Calculated properties

| compound | symmetry | system | theory | result | experiment |
|---|---|---|---|---|---|
| MgAl2S4 | R-3m | - | r2SCAN+rVV10 | calculated minimum direct energy gap 2.762 eV | MgAl2S4 (Pnma): optical gap 4.33 eV (at 13 K, by optical absorption, on a single crystal) |
| orthorhombic Zn$_{3}$SeTe$_{2}$ | C222 | -0.75% biaxial strain in the (001) plane | HSE06 | calculated minimum direct energy gap 1.375 eV; m$_{h}$* (harmonic average over directions) 0.327 m0; strain energy per atom 0.938 meV atom⁻¹; mean in-plane stress (negative in compression) -0.729 GPa | - |
| monoclinic Hg$_{2}$CdS$_{3}$ | Cc | - | HSE06 | calculated minimum direct energy gap 0.945 eV; median optical transition energy 5.113 eV | - |
| Sn2Ge3Se2Te3 | C2/m | - | HSE06 | calculated minimum direct energy gap 0.356 eV | - |
| rhombohedral Li$_{4}$CaP$_{2}$ | R$\bar{3}$m | - | r2SCAN | calculated minimum direct energy gap 2.477 eV | - |
| C6Cl4O2 | P21/c | at 4.5 GPa | HSE06+D3(BJ) | calculated minimum direct energy gap 2.255 eV; m$_{h}$* (harmonic average over directions) 1.674 m0 | - |
| tetragonal TiZrSr$_{2}$O$_{6}$ | P4/mmm | - | GW (G₀W₀@r2SCAN) | calculated minimum direct energy gap 3.997 eV; median optical transition energy 9.375 eV | - |
| orthorhombic C$_{6}$H$_{5}$I$_{2}$N | P2$_{1}$2$_{1}$2$_{1}$ | -1% biaxial strain in the (010) plane | rVV10 | calculated minimum direct energy gap 2.588 eV | - |
| triclinic C$_{6}$H$_{4}$F$_{8}$N$_{2}$O$_{6}$ | P$\bar{1}$ | -1.5% uniaxial strain along [100] | HSE06+D3 | calculated minimum direct energy gap 6.447 eV | - |
| rhombohedral Si$_{2}$Ge$_{3}$ | R3m | at 1.5 GPa | GFN1-xTB (tight binding) | calculated minimum direct energy gap 1.033 eV | - |
| tetragonal SnCd$_{2}$Pb$_{2}$S$_{5}$ | I4mm | +1% biaxial strain in the (110) plane, other dimensions held | HSE06 | calculated minimum direct energy gap 1.074 eV; strain energy per atom 1.089 meV atom⁻¹; mean in-plane stress (negative in compression) 0.882 GPa | - |
| monoclinic C$_{6}$F$_{4}$I$_{2}$ | P2$_{1}$/c | at 1 GPa | HSE06+D3 | calculated minimum direct energy gap 4.022 eV | - |
| GeI4 | I-42m | at 6 GPa | HSE06+D3 | calculated minimum direct energy gap 2.114 eV; m$_{h}$* (harmonic average over directions) 0.412 m0 | - |
| Sn2GeS6 | R-3 | - | M06-2X | calculated minimum direct energy gap 4.828 eV | - |
| 15R-carborundum | - | +1.6% uniaxial strain along [1-100] | HSE06 | calculated minimum direct energy gap 4.238 eV | unstrained SiC (cubic, F-43m): smallest direct gap 6.0 eV (300 K) |
| monoclinic Ag$_{3}$P$_{11}$ | Cm | at 4.5 GPa | r2SCAN | calculated minimum direct energy gap 1.386 eV | - |